First-principles data

* GaB2Sb3 in Cc: PBEsol formation energy 0.3 eV/atom
* TaMo in Cmmm, orthorhombic: PET-OMat-S (machine-learned potential) shear modulus (Hill average) 63.63 GPa, Young's modulus (Hill average) 174.1 GPa, Poisson's ratio (Hill average) 0.368, longitudinal speed of sound in a polycrystal 4.736 km/s, transverse speed of sound in a polycrystal 2.164 km/s, elastic Debye temperature 282.8 K
* TaSi₄C₅ in P3m1, trigonal: PET-OMat-S (machine-learned potential) elastic constant C44 75.41 GPa
* hafnium orthosilicate (HfSiO₄) in F4̄3m, cubic, -2.4% biaxial strain in (001), no Poisson relaxation: PBE lowest optical phonon at the zone centre (negative if imaginary) -126.1 cm⁻¹, mean electronic relative permittivity 2.227, long-wavelength refractive index (mean over directions) 1.492, birefringence (extraordinary less ordinary index) 0.012; vs experiment: unstrained HfSiO4 (phase not stated): electronic permittivity = 3.8
* ZrSn₃S₈ in R3̄m, rhombohedral: PW91 mean electron effective mass 0.47 m_e
* RuFe3Si4 in R3, +0.5% biaxial strain in the (0001) plane: PET-OMat-S (machine-learned potential) lowest optical phonon at the zone centre (negative if imaginary) 180.4 cm⁻¹
* ordered K₀.₅Li₀.₅NbO₃ in C2, monoclinic, ε_biax = +1.6% in the (001) plane: PBEsol (remark: doubtful) hole mass (harmonic mean over directions) 1.879 m_e
* carborundum (SiC) in P3m1, trigonal, ε_biax = +1.2% in the (101̄0) plane: PBEsol (remark: without LO-TO splitting) highest zone-center phonon frequency 900 cm-1; vs experiment: unstrained SiC (3-layer polytype, F-43m): highest zone-centre phonon = 795 cm⁻¹ (Raman)
* In2GaAlAs4 in R3m, -1.5% uniaxial strain along [0001]: LDA mean transverse strain 0.373 %
* ordered AlP₀.₅Sb₀.₅ in R3m, rhombohedral, external pressure of 2 GPa: PBEsol volume 24 Å³/atom
* WS2 in P63/mmc, +2.4% biaxial strain in the (0001) plane, other dimensions held: GW (G₀W₀@PBE) calculated band gap 1.3 eV; vs experiment: unstrained WS2 (P63/mmc): band gap = 1.4 eV (bulk, indirect)
* TaVO₅ in Pm, monoclinic, external pressure of 6 GPa: r2SCAN calculated smallest direct gap 1.595 eV
* BiSi3 in Im-3m, +2% biaxial strain in the (001) plane: r2SCAN density of states within about 0.2 eV of the Fermi level 0.536 states/eV per atom, energy relative to the unstrained cell 9.793 meV/atom, mean in-plane stress, positive in tension 3.664 GPa
* MnOTe in Imm2, orthorhombic, ε_biax = -2% in the (001) plane: PBEsol net magnetic moment 0.0 μB/atom
* hexagonal boron nitride, +3% biaxial strain in (0001), no Poisson relaxation: r2SCAN calculated band gap 3.9 eV; vs experiment: unstrained BN (hexagonal, P63/mmc): band gap = 6.4 eV (approximate)
* ordered RuPdGe₀.₅Si₁.₅ in Pm, monoclinic: PBE density of states within about 0.2 eV of the Fermi level 0.309 states/eV per atom